hcp cadmium metal (P6_3/mmc), (10-10) slab, 15.2 Å thin film
functional: DFT-PBEsol
work function φ: 4.09 eV
experiment: Cd (hcp (A3), P63/mmc): work function 4.04 eV (photoelectric)

SnSiO4 (Cmmm), Sb substituting for Sn, 1 in 4
functional: PBE+D3(BJ)
remark: doubtful: it includes the strain energy of another functional's geometry
substitutional energy: 2.21 eV

Ga2TeSe (P3m1)
functional: PBE+D3(BJ)
remark: without LO-TO splitting
maximum zone-center phonon frequency (no LO-TO splitting): 288 cm⁻¹

Co3NiSi8 (Cmmm), neutral Ni on the Co site (Ni_Co) (site 2 of 2), 24-atom simulation cell
functional: DFT-PBE
DOS near EF (about ±0.4 eV): 0.219 states/eV per atom

LaAlO3 (I4/mcm)
functional: DFT-PBE
a: 5.387 Å
c: 7.672 Å
ρ_calc: 6.381 g cm⁻³
average nearest-neighbour interatomic distance: 2.042 Å
average distance d_avg from La to the 12 nearest atoms: 2.704 Å
experiment: LaAlO3 (rhombohedral perovskite, R-3c): density 6.51 g/cm³

TiSeTe (R3m), sheet, 1 layer
functional: PBE+D3(BJ)
average nearest-neighbour interatomic distance: 2.630 Å
distance between the outermost atomic planes: 3.405 Å
a: 3.562 Å

ordered GaSb0.75As0.25 (P-43m)
functional: PET-OMat-S (machine-learned potential)
mixing enthalpy with respect to F-43m GaAs and F-43m GaSb: 17.49 meV/atom

In4Ga2Se5S (Cm), 2D slab, thickness 1 layer
functional: r2SCAN+D4
average electron effective mass: 0.22 m0

CsMn2P2 (I4/mmm), K atom occupying a Cs lattice site (K_Cs), 1-in-5 replacement
functional: DFT (LDA)
DOS near EF (about ±0.4 eV): 0.776 states/eV per atom
near-EF spin polarization: -54.51 %
net magnetic moment of the simulation cell (spin only): 16.58 Bohr magnetons
max. atomic spin moment ms: 1.637 Bohr magnetons

ordered InAs0.25P0.75 (P-43m), neutral missing As atom (v_As), 32-atom simulation cell
functional: DFT-PBEsol
calculated largest energy gap near the Fermi level: 0.654 eV
calculated E_LUMO − E_HOMO: 0.000 eV

ordered Mg0.5Zn0.5O (R-3m)
functional: B3LYP
calculated largest energy gap near the Fermi level: 4.897 eV
calculated E_LUMO − E_HOMO: 4.897 eV
experiment: Mg0.5Zn0.5O (alloy): band gap 4.5 eV (film, metastable solid solution)

nickel monoxide (NiO) (P4_2/mmc), (101) slab, 7.3 Å thin film
functional: DFT-PBEsol
surface energy γ: 1.22 J m⁻²

TaW2 (Fmmm), (001) slab, 13.5 Å thin film
functional: DFT-PBEsol
surface energy γ: 3.49 J m⁻²

KRbY2Cd2As4 (Cm)
functional: AM05
remark: doubtful: it includes the strain energy of another functional's geometry
mixing enthalpy with respect to Cmc21 RbYCdAs2 and Cmc21 KYCdAs2: 0.651 meV/atom

YIn2AlO6 (R3)
functional: SevenNet-0 (machine-learned potential)
incompressibility: 160 GPa

CoPtNi (Imm2), (010) slab, 9.1 Å thin film
functional: vdW-DF-cx
calculated bandgap: 0.00 eV

Pb2SnI6 (P-3m1), neutral Cu interstitial, 36-atom cell
functional: r2SCAN+rVV10
remark: doubtful: the moment doesn't fit the electron count, so bands are partly filled on this k-mesh
net magnetic moment of the simulation cell (spin only): 0.654 Bohr magnetons
max. atomic spin moment ms: 0.132 Bohr magnetons

Si2GeP3, sheet
functional: DFT-PBEsol
ionisation energy: 5.81 eV

FeB-type titanium monosilicide, (001) slab, 9.9 Å thin film
functional: DFT-r2SCAN
remark: doubtful: it includes the strain energy of another functional's geometry
surface energy γ: 2.57 J m⁻²

ordered Bi2S1.5Te1.5 (C2/m)
functional: PET-OMAD-S+D3(BJ) (machine-learned potential)
incompressibility: 42 GPa

LuNiZnIn (F-43m)
functional: PET-OMat-S (machine-learned potential)
V/N: 17.6 A^3/atom

magnesium orthostannate (Mg2SnO4) (Pbam), (010) slab, 4.9 Å thin film
functional: rigid-ion Morse (force field)
surface energy γ: 1.25 J m⁻²

CoNi2Si6 (Immm), Al substituting for Si (next to 2 Co and 2 Ni), 1 in 24
functional: DFT-PBE
remark: doubtful: it includes the strain energy of another functional's geometry
substitutional energy: -0.40 eV

MgZn2CdO4 (Pm)
functional: DFT-PBEsol
ρ_calc: 5.340 g cm⁻³
average nearest-neighbour interatomic distance: 1.993 Å
a: 5.745 Å
lattice parameter b: 3.302 Å
c: 5.763 Å
lattice parameter β (conventional cell): 109.4 deg

Al2Ga2PAs3 (Pm), neutral Al on the As site (Al_As) (site 1 of 3), 32-site supercell, all Δμ = 0 relative to the elemental phases
functional: DFT (LDA)
remark: doubtful: it includes the strain energy of another functional's geometry
formation enthalpy: 2.95 eV

LT-TiPtGe
functional: DFT-PBEsol
a: 5.920 Å
ρ_calc: 10.10 g cm⁻³
average nearest-neighbour interatomic distance: 2.563 Å
closest atom–atom distance: 2.563 Å
experiment: a = 5.935 Å (powder, diffraction)

germanium(IV) nitride (Ge3N4) (I-43d), neutral interstitial F atom (F_i), 28-site supercell, all Δμ = 0 relative to the elemental phases
functional: DFT-PBE
remark: doubtful: it includes the strain energy of another functional's geometry
formation enthalpy: 1.55 eV

ScInAl2N4 (I-4)
functional: B3LYP
calculated largest energy gap near the Fermi level: 4.270 eV
calculated E_LUMO − E_HOMO: 4.270 eV

Na6AsPS4Se4 (P1)
functional: DFT-PBEsol
average electron effective mass: 0.50 m0

In6Al2Sb5As3 (C2)
functional: DFT-PBE
V/N: 32.2 A^3/atom

monoclinic cobalt monogermanide, (100) slab, 16.9 Å thin film
functional: DFT-r2SCAN
DOS near EF (about ±0.2 eV): 0.569 states/eV per atom

InGaSe3 (R32)
functional: DFT-PBEsol
remark: doubtful: the average over energy may be far from the value at the Fermi level itself, and can even change the other way
DOS near EF (about ±0.4 eV): 0.260 states/eV per atom